First-principles data

According to rigid-ion Morse (force field), tetragonal barium titanium oxide (P4mm, No. 99) (+1.2% [001] uniaxial strain) (remark: doubtful) has a lowest ω<sub>opt</sub>(Γ) (< 0 if imaginary) of 190.3 cm^-1.
According to DFT (PBEsol), ZnSnO3 (C2/m) has a lattice parameter along the a axis of 12.85 Å, a unit cell dimension b of 3.235 Å, a c lattice constant of 6.060 Å, a ρ<sub>calc</sub> of 6.309 g/cm^3, an average distance from each atom to its closest neighbor of 1.957 Å and a cell angle beta (conventional cell) of 104.0 °.
At the r2SCAN meta-GGA level, hexagonal Ti<sub>3</sub>Al<sub>3</sub>C<sub>5</sub> (P6<sub>3</sub>/mmc, No. 194) shows a lattice parameter along the a axis of 3.213 Å, a c lattice constant of 26.20 Å, a ρ<sub>calc</sub> of 4.035 g/cm^3, an average distance from each atom to its closest neighbor of 2.052 Å, a d<sub>min</sub>(Al–first shell) of 1.855 Å and a longest Al–X distance (X = first-shell neighbor) of 2.034 Å.
At the DFT (PBE) level, orthorhombic HfTiGe<sub>2</sub>Si<sub>2</sub> (F222, No. 22) (+2.4% isotropic strain within the (001) plane) shows a longest Hf–X distance (X = first-shell neighbor) of 2.969 Å and a (001) out-of-plane strain of -1.064 %.
According to MS2, rhombohedral WV<sub>6</sub>N<sub>7</sub> (R-3, No. 148) has a D(E) averaged from about 0.4 eV below to about 0.4 eV above E<sub>F</sub> of 0.653 states/eV per atom.
According to RPBE+D3+SOC, hexagonal BaCuP (P6<sub>3</sub>/mmc, No. 194) has a D(E) averaged from about 0.2 eV below to about 0.2 eV above E<sub>F</sub> of 0.139 states/eV per atom.
According to DFT (PBE), monoclinic ordered Zr<sub>0.5</sub>Ti<sub>0.5</sub>Si (P2<sub>1</sub>/m, No. 11) (-0.8% isotropic strain within the (001) plane) has a D(E) averaged from about 0.2 eV below to about 0.2 eV above E<sub>F</sub> of 0.306 states/eV per atom, an E<sub>strained</sub> − E<sub>unstrained</sub> of 1.879 meV atom⁻¹ and a mean in-plane stress (negative in compression) of -2.162 GPa.
According to SevenNet-l3i5+D3(BJ) (machine-learned potential), trigonal ordered Na<sub>0.75</sub>Li<sub>0.25</sub>S (P-3m1, No. 164) has a modulus of rigidity (Hill average) of 11.86 GPa, an aggregate Young's modulus Y (VRH) of 31.50 GPa, a C<sub>11</sub> of 55.92 GPa, a C<sub>12</sub> of 27.14 GPa, a C<sub>13</sub> of 15.00 GPa and a C<sub>33</sub> of 50.89 GPa.
At the r2SCAN meta-GGA level, orthorhombic La<sub>3</sub>NbO<sub>7</sub> (Cmcm, No. 63) (-1.2% [100] uniaxial strain) shows a calculated band gap of 3.33 eV. Measurements on unstrained La3NbO7 (phase not stated) find a band gap of 3.9 eV (powder).
At the WC level, monoclinic PdNiSi<sub>2</sub> (P2<sub>1</sub>/m, No. 11) (+2% isotropic strain within the (001) plane) shows a D(E) averaged from about 0.2 eV below to about 0.2 eV above E<sub>F</sub> of 0.307 states/eV per atom.
According to DFT (PBE), HfSi (Cmmm) has a V/N of 17.7 Å3/atom. As measured, HfSi (Pnma) has a volume of 16.97 Å³/atom (diffraction).
According to PW91, cubic Ba<sub>2</sub>ZrTiO<sub>6</sub> (Fm-3m, No. 225) has a calculated band gap of 2.32 eV. In the lab, Ba2ZrTiO6 (alloy, Pm-3m) shows a band gap of 3.3 eV (diffuse reflectance).
According to r2SCAN meta-GGA, Cd4Sb2Se (P-6m2) has a ρ<sub>calc</sub> of 5.387 g/cm^3, an average distance from each atom to its closest neighbor of 2.735 Å, a lattice parameter along the a axis of 4.769 Å, a c lattice constant of 12.09 Å and a mean distance d<sub>avg</sub> of the 4 nearest atoms from the Sb site of 2.759 Å.
At the HSE06 hybrid DFT level, wurtzite-derived zinc silicon nitride (-3% [001] uniaxial strain) shows a calculated band gap of 4.95 eV.
At the MACE-MPA-0+D3(BJ) (machine-learned potential) level, tetragonal NaTaO3 (P4/mbm) shows an E<sub>f</sub> of -2.86 eV per atom. Experimentally, NaTaO3 (orthorhombic perovskite, Pnma) has a formation enthalpy of -1378 kJ/mol (powder, 298 K, oxide melt solution calorimetry with thermochemical cycle).
According to DFT (PBE), trigonal InGaPSb (P3m1, No. 156) (at the lattice parameters of InGaAsSb) has a bulk modulus B of 37 GPa.